KGeTaO5 (Pna21): calculated and measured properties

Volume
- calculated, r²SCAN: 15.48 Å³/atom
- calculated, HSEsol: 15.24 Å³/atom
- lab: 15.31 Å³/atom (diffraction)